DFT results

Formula	Symmetry	Case	Method	Remark	Calculated VBM–CBM gap [eV]	experiment
antiperovskite InEr₃C	Pm3̄m, #221	-	PBEsol	not the ground state	0.00	-
HfPb2GeO8	Immm	-	HSE06	-	1.85	-
HfSeTe	P3m1, #156	pressurized to 1.5 GPa	BEEF-vdW	-	0.00	-
AlB₂P₃	P3m1, #156	[0001] axis strained uniaxially by -0.75%	HSE06	-	0.92	-
BiSbTe₂Br₂	Pm, #6	-	r2SCAN+D3(BJ)	-	1.22	-
Al₂BNP₂	Cm, #8	-	revPBE0	-	1.64	-
SrBa₂O₃	Immm, #71	-	DSH	-	4.81	-
NbMo5PtIr	Pmm2	-	HSE12s+SOC	-	0.00	-
MoSTe	R3m	-	HSE06+D3(BJ)	-	0.93	-
CdGaSn2	P4/mmm	on the lattice of InGaSn2	PBEsol	-	0.00	-
ThO₂ (thorium(IV) oxide)	Fm3̄m, #225	pressurized to 12 GPa	HSE06	-	6.22	ThO2 (Fm-3m) at ambient pressure: band gap 5.75 eV
Cd₃ZnMg₂Se₃Te₃	Cm, #8	-	HSE06	-	1.50	-
CaPdAuGa	R3m	-	HSE06	-	0.00	-
Ga₃In₃SSe₅	Cm, #8	-	rVV10	-	0.21	-
GaScAg₂Se₄	I4̄, #82	-	PBE0	-	3.08	-
Al₂ScRhS₆	R3̄, #148	-	DD-PBE0	-	1.74	-
rock-salt PbTe	Fm-3m	+1.5% uniaxial strain along [110]	DSH	-	0.88	unstrained PbTe (rock salt, Fm-3m): band gap 0.19 eV (4 K, earlier experiment)
ZnBe₃S₂Se₂	R3m, #160	-1.5% (0001) biaxial strain	mBJ	-	2.49	-
AlCsSi	P6₃/mmc, #194	-	PBEsol	doubtful: the gap is so narrow that the bands may be crossed or inverted	0.06	-
Ge₃HfO₈	Cmmm, #65	-	DD-RSH-CAM	-	5.35	-
WTa₂Zr	P4/mmm, #123	-	MS-PBEl	-	0.00	-
Al₃InN₂As₂	P3m1, #156	pressurized to 5 GPa	HSE06	-	0.00	-
AlSeH	P1, #1	at the lattice parameters of GaSeH	evGW0@r2SCAN	-	3.19	-
Cu₂BeCl₄	I4̄2m, #121	pressurized to 16 GPa	HSE06	-	4.60	-